Computed values

| formula | symmetry | case | theory | volume [Å³/atom] | expt. |
|---|---|---|---|---|---|
| tetragonal barium dioxide | - | - | PBE | 17.7 | volume = 16.33 Å³/atom (diffraction) |
| NiAs-type chromium monoantimonide | - | - | r2SCAN | 21.1 | volume = 19.88 Å³/atom (diffraction) |
| Th2Sn | I4/mcm | - | PET-MAD-S 1.6 (machine-learned potential) | 30.5 | - |
| tetragonal NbPdGe | P4/nmm | - | PET-OMat-S (machine-learned potential) | 17.1 | - |
| cubic Sr₂FeCoO₆ | Fm3̄m | - | PET-OMat-S (machine-learned potential) | 11.7 | - |
| spinel lithium zinc niobate | - | +0.5% (100) biaxial strain | PBEsol | 11.0 | unstrained LiZnNbO4 (P4122): volume = 11.07 Å³/atom (293 K, diffraction) |
| monoclinic ZrTiGe₄O₁₂ | C2 | - | MACE-MPA-0 (machine-learned potential) | 14.1 | - |
| monoclinic In₄P₃As | Pm | - | GFN1-xTB (tight binding) | 27.0 | - |
| ZrZn2Ga | P4/mmm | - | PBE | 16.9 | - |
| monoclinic In₅Al₃P₇As | Cm | +1.5% (001) biaxial strain | PET-OMAD-S (machine-learned potential) | 24.0 | - |
| monoclinic Ta₃Ti₂C₅ | C2/m | uniaxial [010] strain of +0.75% | PBEsol | 10.6 | - |
| rhombohedral LuFeCrO₄ | R3m | uniaxial [0001] strain of +2.4% | CHGNet 0.3.0 (machine-learned potential) | 12.8 | - |